DFT results

Cs$_{2}$LiCoC$_{6}$N$_{6}$ (Fm$\bar{3}$m, cubic) by HSE06 → mean atomic volume 18 A^3/atom
ordered AgBr$_{0.5}$I$_{0.5}$ (P4/mmm, tetragonal) by PET-OMat-S (machine-learned potential) → Hill shear modulus 10.12 GPa, Hill Young's modulus E$_{H}$ 27.68 GPa, elastic modulus C$_{11}$ 47.15 GPa, elastic modulus C$_{12}$ 27.28 GPa, elastic modulus C$_{13}$ 27.50 GPa, elastic modulus C$_{33}$ 54.46 GPa
Sc$_{3}$TlO (Pm$\bar{3}$m, cubic) by MACE-MPA-0 (machine-learned potential) → longitudinal sound velocity v$_{l}$ (polycrystalline) 5.130 km s⁻¹, speed of sound (shear waves, polycrystal) 2.950 km s⁻¹, Θ$_{D}$ (elastic) 372.3 K
Al3Te4 (C2/m), on the lattice of Sc3Te4 by PBEsol → electronic density of states near the Fermi level (within about 0.2 eV) 0.243 states/eV per atom
Cu3Au-type PdCu$_{3}$, -3% [111] uniaxial strain by MEAM (force field) → mean atomic volume 12 A^3/atom; vs experiment: unstrained PdCu3 (Pm-3m): volume 12.56 Å³/atom (diffraction)
Ti3Te2Se (R32) by r2SCAN → bulk elastic modulus 102 GPa
Fe$_{2}$Sn (P6$_{3}$/mmc, hexagonal) by HSE06 → electronic density of states near the Fermi level (within about 0.2 eV) 0.400 states/eV per atom, electron spin polarization in an energy window around E$_{F}$ -49.66 %, highest spin moment of any atom 2.989 Bohr magnetons
VGaO$_{2}$ (R$\bar{3}$m, rhombohedral) by PBEsol+DMFT → largest persistent d-electron local moment in the paramagnet 0.972 Bohr magnetons, max. d-shell μ$_{inst}$ 1.872 Bohr magnetons, quasiparticle mass enhancement 2.403
Li$_{2}$CdSiS$_{2}$Se$_{2}$ (Cc, monoclinic) by LDA (remark: doubtful: it includes the strain energy of another functional's geometry) → enthalpy of formation -0.9 eV/atom
ordered Sr$_{0.5}$Ca$_{0.5}$Y$_{2}$O$_{4}$ (F$\bar{4}$3m, cubic) by r2SCAN → CBM effective mass 0.46 m₀
ordered ZnSe$_{0.5}$S$_{0.5}$ (P$\bar{4}$m2, tetragonal) by MACE-MPA-0 (machine-learned potential) → enthalpy of formation -0.8 eV/atom
NpIr$_{2}$Si$_{2}$ (P4/nmm, tetragonal), +1.5% [001] uniaxial strain by PBEsol (remark: not the ground state) → frequency of the lowest Γ-point optical mode (negative values denote imaginary frequencies) 58.83 cm⁻¹
NbCr3Al2C2 (P3m1) by PBEsol → bulk elastic modulus 193 GPa
CaVS$_{3}$ (Cmc2$_{1}$, orthorhombic) by PBEsol → net magnetic moment μ 0.1 Bohr magnetons per atom
CrMg2AuN (chromium magnesium gold nitride) (P4/mmm) by PBEsol (remark: not the ground state) → mean atomic volume 14 A^3/atom
Hf$_{2}$TiPd$_{2}$Ni$_{2}$Sb$_{4}$ (Pm, monoclinic), at a pressure of 8 GPa by r2SCAN → mean atomic volume 18 A^3/atom
dibarium trisilicate (P2$_{1}$, monoclinic), ε$_{biax}$ = +1.5% in the (001) plane by LDA (remark: doubtful) → m$_{h}$* (harmonic average over directions) 4.559 m₀
silica (I4$_{1}$/amd, tetragonal), +1% [100] uniaxial strain, lateral dimensions fixed by r2SCAN → calculated smallest direct gap 6.499 eV; vs experiment: unstrained SiO2 (P42/mnm): optical gap 8.75 eV (single crystal, 290 K, optical absorption threshold)
Cr5Cu (P4/mmm) by BLYP → electronic density of states near the Fermi level (within about 0.2 eV) 1.032 states/eV per atom
ordered Sn$_{0.25}$Ge$_{0.75}$Se$_{0.75}$Te$_{0.25}$ (Pm, monoclinic) by rev-vdW-DF2 → calculated smallest direct gap 0.548 eV
cubic Ba$_{2}$BiTaO$_{6}$, at a pressure of 2.5 GPa by PBEsol → CBM effective mass 0.72 m₀
Cu$_{2}$Al$_{3}$ (P$\bar{3}$m1, trigonal), +2.4% [1$\bar{1}$00] uniaxial strain by vdW-DF-cx → electronic density of states near the Fermi level (within about 0.2 eV) 0.291 states/eV per atom, energy relative to the unstrained structure 2.418 meV per atom, stress along the uniaxial loading direction (positive for tension) 1.710 GPa
Sn$_{3}$SSe$_{2}$Te$_{3}$ (P3m1, trigonal) by rMS-RPBEl → electronic density of states near the Fermi level (within about 0.2 eV) 0.235 states/eV per atom
Ti$_{4}$AuZn$_{3}$ (P4/mmm, tetragonal) by HISS+SOC → calculated energy band gap 0.0 eV
MnIr$_{4}$CuCd$_{2}$ (P4/mmm, tetragonal) by PET-OMat-S (machine-learned potential) → bulk elastic modulus 171 GPa
Ga$_{5}$N$_{3}$PAs (R3m, rhombohedral) by PET-MAD-S 1.6 (machine-learned potential) → elastic modulus C$_{44}$ 58.20 GPa, ν (Hill average) 0.277, Vickers hardness predicted by an empirical model 9.512 GPa, longitudinal sound velocity v$_{l}$ (polycrystalline) 6.083 km s⁻¹, speed of sound (shear waves, polycrystal) 3.379 km s⁻¹, Θ$_{D}$ (elastic) 454.9 K
ordered Sc$_{0.5}$Ga$_{1.5}$NAs (Cm, monoclinic), at a pressure of 3 GPa by HSE06 → calculated energy band gap 0.4 eV
C8H10ClN3O (P-1) by HSE06+D3(BJ) → calculated smallest direct gap 3.803 eV
FePt$_{2}$Ni (Pmmm, orthorhombic) by MS-B86bl → net magnetic moment μ 1.2 Bohr magnetons per atom
EuCd$_{2}$P$_{2}$ (P$\bar{3}$m1, trigonal) by LDA → net magnetic moment μ 1.4 Bohr magnetons per atom; vs experiment: saturation moment per atom 1.38 μB (trigonal CaAl2Si2-type, 1.8 K, magnetometry)
ZrTaNi4Te6 (Pm) by rev-vdW-DF2 → enthalpy of formation -0.4 eV/atom
Sr$_{2}$Ni$_{4}$GeP$_{3}$ (Amm2, orthorhombic) by PBEsol (remark: doubtful: it relaxed to a cell whose proportions differ from the given one's by over 8%) → enthalpy of formation -0.8 eV/atom